Calculated properties

rhombohedral Ga7P5As2 (space group R3m) | PBE | minimum optical phonon frequency ω_min at the Γ point (imaginary modes negative) 39.75 1/cm
tetragonal TiZrO4 (space group P-4m2) | PBE | minimum optical phonon frequency ω_min at the Γ point (imaginary modes negative) -141.9 1/cm | orientationally averaged electronic relative permittivity εr,∞ 6.846 | direction-averaged n(0) 2.616 | birefringence (ne − no) -0.349 [experiment: TiZrO4 (Pbcn): refractive index = 2.2 (film, at 500 nm)]
trigonal gadolinium oxyselenide (Gd2O2Se) (space group P-3m1), -0.75% [0001] uniaxial strain | HSE06 | total magnetic moment per atom 2.8 μB/atom
Cd5HgSe6 (space group Cm), +2.4% uniaxial strain along [100] | SevenNet-l3i5+D3(BJ) (machine-learned potential) | strain energy 1.829 meV per atom | uniaxial normal stress (compression negative) 0.862 GPa
rhombohedral BaMgTi2O6 (space group R3m) | PBE | volume per atom 13 Å3/atom
molybdenum diselenide (MoSe2), isolated sheet | rev-vdW-DF2 | valence band maximum below the vacuum level 5.4 eV
trigonal AlInN2 (space group P3m1) | LDA | theoretical bandgap 0.7 eV [experiment: Al0.5In0.5N (alloy, wurtzite, P63mc): optical gap = 2.56 eV (film, sputtered on sapphire, degenerate n-type 10^20-10^21 cm-3, Burstein-Moss shifted)]
monoclinic In2GaAlS5O (space group Cm), -2.4% [010] uniaxial strain | SevenNet-l3i5 (machine-learned potential) | strain energy 3.508 meV per atom | uniaxial normal stress (compression negative) -2.383 GPa
trigonal CdZnS2 (space group P3m1), biaxially strained by -4.5% in the (0001) plane | r2SCAN | strain energy 34.44 meV per atom | average in-plane stress (tensile positive) -5.738 GPa
zinc-blende indium phosphide, +2% [111] uniaxial strain | Vashishta (force field) (remark: without LO-TO splitting) | highest Γ-point phonon frequency 315 1/cm [experiment: unstrained InP (zincblende, F-43m): highest zone-centre phonon = 308.2 cm⁻¹ (4.2 K, quoted from earlier work)]
fluorite-type cobalt disilicide, +1.2% [111] uniaxial strain | PBE | density of states within about 0.2 eV of the Fermi energy 0.340 states/eV per atom | ⟨vF⟩ 7.511 10⁵ m/s
cubic carbon (C) (space group Fd-3m) | optB88-vdW | volume per atom 6 Å3/atom [experiment: volume = 5.67 Å³/atom (323 K, diffraction)]
Ca2PbSn5 (space group Pmmm) | PET-MAD-S 1.6 (machine-learned potential) | minimum optical phonon frequency ω_min at the Γ point (imaginary modes negative) -28.67 1/cm
monoclinic ScInAl2N4 (space group Pm), +3.6% [010] uniaxial strain, lateral dimensions fixed | PBE | strain energy 12.94 meV per atom | uniaxial normal stress (compression negative) 8.915 GPa
rhombohedral CaLu2ZrCu4 (space group R-3m), +1.5% [0001] uniaxial strain, lateral dimensions fixed | PBE | density of states within about 0.2 eV of the Fermi energy 0.765 states/eV per atom | strain energy 0.942 meV per atom | uniaxial normal stress (compression negative) 1.255 GPa
trigonal LiCuVF6 (space group P321) | r2SCAN | maximum spin magnetic moment on a single atom 1.640 Bohr magnetons